Computed values

When trigonal ScBiO2S in P3m1 is calculated with r2SCAN, the static εr is 34.6.
When K2NbSbO6 in I4/mmm is calculated with r2SCAN, the static εr is 40.3.
When cubic ReTe2 (rhenium ditelluride) in F-43m is calculated with r2SCAN+rVV10, the static εr is 20.5.
When monoclinic SrSiN2 in P2_1/c is calculated with r2SCAN, the static εr is 14.5.
We ran r2SCAN on tetragonal Al4Na3KSi4O16 in I-4 and found that its static εr is 5.6.
We ran r2SCAN on trigonal ZrHf2S6 in P-31m and found that its static εr is 26.6.
When orthorhombic lanthanum lutetium oxide is calculated with r2SCAN, the static εr is 32.4. Experimentally, it has a static permittivity of 22 (perovskite, single crystal).
We ran r2SCAN on rhombohedral ZnInGaO4 (IGZO) in R3m and found that its static εr is 10.6.
We ran r2SCAN+rVV10 on orthorhombic Li2SiO3 (dilithium metasilicate) in Cmc2_1 and found that its static εr is 6.0. As measured, it has a static permittivity of 6.7 (1 kHz to 10 MHz).
We ran r2SCAN on rhombohedral InNa3Cl4 in R3m and found that its static εr is 15.3.
When tetragonal Al2NaKTe4 in I-4 is calculated with r2SCAN+rVV10, the static εr is 9.4.
When hexagonal CaBa2Cl6 in P-62m is calculated with r2SCAN, the static εr is 10.8.
When triclinic KSnF3 (potassium trifluorostannate(II)) in P-1 is calculated with r2SCAN, the static εr is 12.7.
We ran r2SCAN+rVV10 on triclinic Be2NaRbF6 in P1 and found that its static εr is 4.6.
When monoclinic BeCuF4 in P2_1/c is calculated with PBEsol+U, the static εr is 5.1.
When LiZnPS4 in I-4 is calculated with r2SCAN, the static εr is 7.2.
We ran r2SCAN+rVV10 on tetragonal TlGaTe2 (thallium gallium ditelluride) in I4/mcm and found that its static εr is 31.4.
When molybdic oxide-II in P2_1/m is calculated with r2SCAN+rVV10, the static εr is 15.6. Experiment gives MoO3 (Pnma) a static permittivity of 35 (298 K).
We ran r2SCAN+rVV10 on orthorhombic Ni2NaK3Se4 in Pmm2 and found that its static εr is 11.2.
We ran r2SCAN+rVV10 on tetragonal LiB3O5 (LBO) in I-42d and found that its static εr is 3.7. Experiment gives LiB3O5 (Pna21) a static permittivity of 10 (single crystal, along x, 298 K, at 1 kHz, approximate, loss 0.1).
When monoclinic RbInO4H4 in C2 is calculated with r2SCAN, the static εr is 8.5.
We ran r2SCAN on monoclinic BiSbS3 in P2_1/m and found that its static εr is 71.2.
When β-gallium monosulfide in P6_3/mmc is calculated with r2SCAN, the static εr is 7.7. Experiment gives it a static permittivity of 8.63 (average over crystal directions).
We ran r2SCAN on triclinic NaC4N3 (NaTCM) in P-1 and found that its static εr is 3.9.